a learned potential, quasi-harmonic to first order, on a structure that the potential relaxed and DFT didn't gives InYLi2 (space group #225) a mean linear thermal expansion at 300 K by a learned potential of 20.2 10⁻⁶/K, a mean Grüneisen parameter at 300 K by a learned potential of 1.46, a thermal pressure coefficient at 300 K by a learned potential of 2.71 MPa/K, a thermal expansion along a at 300 K by a learned potential of 20.2 10⁻⁶/K, a thermal expansion along b at 300 K by a learned potential of 20.2 10⁻⁶/K and a thermal expansion along c at 300 K by a learned potential of 20.2 10⁻⁶/K.

r2SCAN gives BaTeF6 (space group #43) an electronic permittivity of 2.44, a lowest optical vibration at Γ of 35 cm⁻¹, a highest vibration at Γ, with the longitudinal shift of 628 cm⁻¹ and a mean frequency of the polar vibrations of 106 cm⁻¹.

HSE06 gives 2H-tungsten sulfoselenide (space group #186) a calculated band gap of 1.41 eV. As measured, WSeS (P3m1) has an optical gap of 1.84 eV (film, 1 layer, photoluminescence band centre).

r2SCAN predicts that potassium iodate (space group #33) (remark: without LO-TO splitting) has a top optical phonon of 805 cm⁻¹.

r2SCAN with spin-orbit coupling predicts that CuSi2P3 (space group #9) has a band gap with spin-orbit coupling in r2SCAN of 0.46 eV.

r2SCAN+D4 predicts that gamma-copper iodide has a density-of-states mass of the electrons of 0.19 mₑ, an electrons' least distance to the next band, among the states near their edge of 3.34 eV, an electron mass in the lightest direction of 0.19 mₑ, an electron mass in the heaviest direction of 0.19 mₑ, an electrons' distance to the next band at their edge of 3.51 eV and a density-of-states mass of the holes of 2.20 mₑ. In experiments on it, the electron mass is 0.3 m_e (quoted handbook value).

HSE06 gives AuLuO2 (space group #166) a calculated least direct gap of 3.52 eV.

linear response in PBEsol predicts that NiRhH2 (space group R-3m) has an electron-phonon coupling λ of 0.34.

r2SCAN+rVV10 predicts that Sr3In3N (space group Cmcm) has a density of 5.46 g/cm³, an energy above competing phases of 35 meV/atom, a cohesive energy of 3.29 eV/atom and a states at Fermi level of 0.29 per eV per atom.

HSE06+D3 predicts that alpha-mercuric iodide (space group #137) has a calculated least direct gap of 2.05 eV, a density of 6.52 g/cm³ and an energy above competing phases of -74 meV/atom. Experiment gives it a band gap of 2.13 eV and a density of 6.3 g/cm³ (α (red, tetragonal)).

r2SCAN+rVV10 predicts that ErOAt (space group #129) has a density of 9.04 g/cm³ and an energy above competing phases of -124 meV/atom.

r2SCAN+U predicts that Li2SrMnF6 (space group R3) has a net moment of 0.00 μB per atom.

r2SCAN gives TlI-type silver chloride (space group #63) a volume of 20.4 Å³ per atom. Experiment gives AgCl (Fm-3m) a volume of 21.33 Å³/atom (diffraction).

r2SCAN+rVV10 gives Li3Ca2Cl7 (space group P-1) a density of 2.14 g/cm³, an energy above competing phases of 49 meV/atom and a cohesive energy of 3.96 eV/atom.

r2SCAN+rVV10 predicts that K3F2 (space group #164) has a share of sunlight that a flat surface absorbs of 48 %, a plasmonic quality −ε1/ε2 at 633 nm of 0.00 and a reflectance at 633 nm of 63 %.

r2SCAN+rVV10 predicts that CoYC (space group #131) has a largest atomic moment of 1.28 μB and a size of the spin polarisation at Fermi level of 0.0 %.